Task: estimate the MACE-MPA-0 (machine-learned potential) result for orthorhombic ZrVCo2Si2 in Pmn21.
Answer: elastic Debye temperature 493.6 K

Q: What does r²SCAN+rVV10 give for Cu replacing Pt (CuPt) in tetragonal Ti2Pt2SiGe in P-4m2 (substitution level 1/8)?
A: The calculated widest gap near the Fermi level is 0.965 eV and the calculated gap between filled and empty levels is 0.000 eV.

Task: estimate the MEAM (force field) result for monoclinic CoFe in P21/m.
Answer: volume 11.4 Å³ per atom
When CoFe (Pm-3m) is measured, the volume is 11.66 Å³/atom (diffraction).

Q: What does PBE give for tetragonal strontium hafnate (100) in I4/mcm (8.7 Å slab)?
A: The surface energy is 1.19 J/m².

Task: estimate the PBE result for orthorhombic YCoNi4 in Cmmm.
Answer: density of states within about 0.4 eV of the Fermi level 1.133 states/eV per atom, spin polarisation near the Fermi level -46.74 % and largest spin moment on one atom 1.380 μB

Task: estimate the r2SCAN result for MgZnIn4O8 in F-43m.
Answer: lattice constant a 8.948 Å

Task: estimate the LDA result for rhombohedral gadolinium orthogallate (GdGaO3) in R3c.
Answer: density 8.406 g/cm³, mean distance to the nearest neighbour 1.996 Å, lattice constant a 5.405 Å, lattice constant c 12.88 Å, mean distance from Ga to its 6 nearest neighbours 1.953 Å and mean distance from Gd to its 6 nearest neighbours 2.382 Å

Task: estimate the r²SCAN+rVV10 result for tetragonal Ag2NiSn in P4/nmm (remark: doubtful: it includes the strain energy of another functional's geometry).
Answer: formation energy -0.01 eV per atom

Task: estimate the PBE+D3 result for 2H-aluminum phosphide (10-10) (13.4 Å slab) (remark: doubtful: it includes the strain energy of another functional's geometry).
Answer: surface energy 1.00 J/m²

Q: What does r²SCAN+rVV10 give for a sheet of HfZrSe2Te2 in C2/m (1 layer)?
A: The work function is 5.06 eV.

Task: estimate the AM05 result for beta-silicon nitride (0001) in P63/m (5.8 Å slab) (remark: doubtful: it includes the strain energy of another functional's geometry).
Answer: surface energy 2.82 J/m²
In the lab, Si3N4 (phase not stated) shows a mean surface energy of 1.8 J/m² (powder, clean, not oxidised).

Q: What does PBE+D4 give for a (101) slab of tetragonal bismuth oxyselenide (Bi2O2Se) in I4/mmm (11.1 Å slab)?
A: The electron affinity is 3.17 eV.